Simulation summary

We ran r2SCAN+rVV10+SOC on HfTiInAl [I4/mmm] and found that its formation energy from the elements is -0.4 eV per atom. We ran HSE on a (100)-oriented ordered In0.5Al0.5S surface [C2] (20.0 Å thick film) and found that its CBM depth below vacuum is 3.2 eV. When a boron substitutional on nitrogen (BN) (site 3 of 3) in Ti6CN5 [P-3m1] (1 out of 20) is calculated with GGA-PBEsol, the DOS near E_F (about ±0.4 eV) is 0.370 states/eV per atom. We ran r2SCAN+D3(BJ) on CuAuF5 [C2/c] and found that its maximum spin magnetic moment on a single atom is 0.771 μ_B. When ZnTi5Sb2 [I4/mcm] is calculated with HSE (remark: doubtful: it includes the strain energy of another functional's geometry), the formation energy from the elements is -0.5 eV per atom. We ran HSE06+D3 on PtSn2S4Se2 [Cm] and found that its calculated bandgap is 1.9 eV. We ran HSE12 on NbPtSi [Pnma] and found that its DOS near E_F (about ±0.4 eV) is 0.374 states/eV per atom. When a silver substitutional on platinum (AgPt) (site 1 of 4) in In2ZnPt9 [P4/mmm] (1 out of 18) is calculated with r²SCAN, the DOS near E_F (about ±0.4 eV) is 0.662 states/eV per atom. We ran PBE0-1/3 on a manganese substitutional on iron (MnFe) in clinopyroxene FeLiSi2O6 [C2/c] (1 out of 4) (remark: not the ground state) and found that its calculated largest eigenvalue gap in the neighborhood of the Fermi level is 5.223 eV, its calculated HOMO-LUMO energy gap ΔE_HL is 5.223 eV, its M_tot per cell is 19 μ_B and its maximum spin magnetic moment on a single atom is 4.224 μ_B. We ran GGA-PBEsol on a silver substitutional on gold (AgAu) in AuRuNb6 [Pm-3] (1 out of 4) and found that its DOS near E_F (about ±0.4 eV) is 0.816 states/eV per atom. We ran r2SCAN+SOC on a (110)-oriented Co4Mn surface [I4/m] (3.9 Å thick film) and found that its DOS near E_F (about ±0.2 eV) is 0.703 states/eV per atom, its maximum spin magnetic moment on a single atom is 3.570 μ_B and its largest orbital moment magnitude on any atom is 0.073 μ_B. When Sb substituting for Te in Hg2Zn2Se3Te [R3m] (1 in 4) is calculated with r²SCAN, the lattice parameter along the a axis is 4.211 angstrom, the c is 42.50 angstrom, the mean distance between the dopant and its 4 nearest neighbours is 2.703 angstrom and the atomic volume change ΔΩ/Ω_0 is -0.627 %. We ran r²SCAN on a thin film exposing the (001) face of InAgAu (t ≈ 9 Å, outermost Au atoms replaced with Sn) (remark: doubtful) and found that its DOS near E_F (about ±0.2 eV) is 0.309 states/eV per atom. When a (110)-oriented tetragonal CuZr2 surface (6.8 Å thick film) is calculated with r²SCAN, the DOS near E_F (about ±0.2 eV) is 1.250 states/eV per atom. When an arsenic substitutional on tin (AsSn) (next to 6 Nb and 6 Sn) in Nb3TiC2Sn2 [P3m1] (1 out of 8) is calculated with r²SCAN, the substitution energy E_sub is -0.4 eV. When monoclinic zinc diarsenide is calculated with HSE, the calculated largest eigenvalue gap in the neighborhood of the Fermi level is 0.929 eV and the calculated HOMO-LUMO energy gap ΔE_HL is 0.929 eV. In the lab, it shows a band gap of 1.05 eV (monoclinic, exciton optical spectroscopy). When Ag3Al2GaS6 [P31m] is calculated with GGA-PBEsol, the bulk modulus is 86 GPa. We ran r²SCAN on a neutral vacant gallium site (VGa) (site 4 of 4) in ordered GaP0.875As0.125 [R3] (32 atoms per supercell, pure elements as reference) and found that its formation energy is 3.1 eV. We ran MACE-MPA-0 (machine-learned potential) on a cesium substitutional on barium (CsBa) in Mn2BaGe2 [I4/mmm] (1 out of 5) and found that its substitution energy E_sub is 2.2 eV. We ran PET-OMat-S+D3(BJ) (machine-learned potential) on a two-dimensional crystal of BiSbSe3 [Pmn2_1] (1 monolayer) and found that its cleavage energy E_cl is 0.5 J/m². When AlTi2N MAX phase is calculated with rMS-RPBEl, the DOS near E_F (about ±0.4 eV) is 0.418 states/eV per atom. When a chlorine substitutional on carbon (ClC) in α-tantalum hemicarbide [P-3m1] (11.1% Cl doping) is calculated with OFR2, the DOS near E_F (about ±0.4 eV) is 0.376 states/eV per atom. We ran GGA-PBEsol on a (110)-oriented ZnRhZrMg surface [F-43m] (6.8 Å thick film) and found that its E_surf is 1.5 J/m². We ran r²SCAN on the (11-20) surface of CdSnAsSb [R3m] (6.7 Å film) and found that its workfunction is 5.0 eV. We ran r²SCAN on a (001)-oriented NiLa2S surface [Cmcm] (6.2 Å thick film) (remark: doubtful: it includes the strain energy of another functional's geometry) and found that its E_surf is 1.0 J/m². We ran r²SCAN on Ni substituting for Mn in L12 MnPt3 [Pm-3m] (1 in 8) (remark: doubtful) and found that its degree of spin polarisation around E_F is 0.72 % and its M_tot per cell is 31.98 μ_B. When a (001)-oriented La5Mg6Sr surface [Immm] (8.4 Å thick film) is calculated with GGA-PBEsol, the workfunction is 3.4 eV. We ran r²SCAN on Ta2Zr3C5 [C2/m] and found that its lattice parameter along the a axis is 10.82 angstrom, its b is 3.248 angstrom and its c is 7.969 angstrom. We ran GGA-PBEsol on GaAg8Ca3 [Cm] and found that its DOS near E_F (about ±0.4 eV) is 0.435 states/eV per atom. We ran HSE on the (100) surface of Ba2OHI [C2/m] (18.2 Å film) and found that its CBM depth below vacuum is 1.3 eV. When a (11-20)-oriented Ag2Ba2AsSb surface [P-6m2] (4.7 Å thick film) is calculated with SG4, the CBM depth below vacuum is 2.6 eV. When a (100) film of CaFeC (about 12 Å thick (on the ordered crystal's own axes)) is calculated with v2-sregTM, the DOS near E_F (about ±0.2 eV) is 0.564 states/eV per atom.